First-principles data

Task: estimate the DFT-r2SCAN result for layered hexagonal ScN (remark: without LO-TO splitting).
Answer: top optical phonon 519 cm-1
In the lab, ScN (Fm-3m) shows a highest zone-centre phonon of 340.7 cm⁻¹ (film, spectroscopic ellipsometry).

Task: estimate the PBE+D3(BJ) result for P-Cu₂WS₄ (-3% (001) biaxial strain) (remark: without LO-TO splitting).
Answer: top optical phonon 451 cm-1

Task: estimate the PET-OMAD-S (machine-learned potential) result for TaNbW2Se8 (Pm) (remark: without LO-TO splitting).
Answer: top optical phonon 278 cm-1

Q: What does rigid-ion Morse (force field) give for Cu2O (Pn-3m) (+1% uniaxial strain along [111]) (remark: without LO-TO splitting)?
A: The top optical phonon is 705 cm-1.
When unstrained Cu2O (Pn-3m) is measured, the highest zone-centre phonon is 79 meV (Γ4- (Γ15-) mode).